compound & symmetry & system & functional & remark & V/N [Å³ per atom] & lab value \\
\hline
CoNi3Si8 & C2/m & +2% biaxial strain in the (100) plane & DFT-PBEsol & - & 13.2 & - \\
Cu4OS & P-43m & [111] axis strained uniaxially by +2% & PET-OMAD-S+D3(BJ) (machine-learned potential) & - & 15.0 & - \\
Pb2SeTe & R-3m & - & GFN1-xTB (tight binding) & - & 27.9 & - \\
S & P3121 & - & DFT-PBE & doubtful: it relaxed to a cell whose proportions differ from the given one's by over 8% & 33.1 & S (Fddd): volume 25.76 Å³/atom (298 K, diffraction) \\
HfTi2IrSi4 & Pm & under biaxial strain of +3% in the (001) plane & MACE-MPA-0 (machine-learned potential) & - & 15.3 & - \\
NbRuO4 & Cmmm & +1% biaxial strain in the (010) plane & PET-MAD-S 1.6 (machine-learned potential) & - & 11.3 & - \\
SrCaTa2O6 & I-42m & - & MACE-MPA-0 (machine-learned potential) & - & 13.0 & - \\
AgH4GaO4 & P2/m & under 3 GPa pressure & PBE+D3(BJ) & - & 8.5 & - \\